Formula; Space group; Case; Theory; Volume [Å³ per atom]; experiment
HfUGd2O8; Pmm2; -; r2SCAN; 12.4; -
Ta2N3; P-4m2; -; r2SCAN; 10.2; -
Ni2CoMn2; C2/m; -; r2SCAN; 11.7; -
Tl2In2Se3; P21/c; -; HSE06+D3; 28.6; -
Li3Co4Ni3Ga8; Cmmm; -; r2SCAN; 12.2; -
Yb2LaN3; P63/mmc; -; r2SCAN; 14.9; -
IrOsTi3; I4mm; -; r2SCAN; 15.0; -
VMg3N2Se2; P21/c; -; r2SCAN+rVV10; 16.0; -
La2Sr2O5; P-3m1; -; r2SCAN; 17.2; -
tricopper arsenide; P63/mmc; spin-paired calculation; r2SCAN+rVV10; 13.5; Cu3As (P-3c1): volume = 13.48 Å³/atom (diffraction)
TaAl2O5; P1; -; r2SCAN; 9.7; -
Li13Mn4P7O12; I-42m; -; HSE06; 12.3; -
IrHfRb2O6; Fm-3m; -; r2SCAN; 13.2; -
Sn6ZnTi; Pbcm; -; r2SCAN; 24.8; -
BAsF6; P63/mmc; -; r2SCAN+rVV10; 15.1; -
TaLiSi2N4; P63/mmc; -; r2SCAN; 9.8; -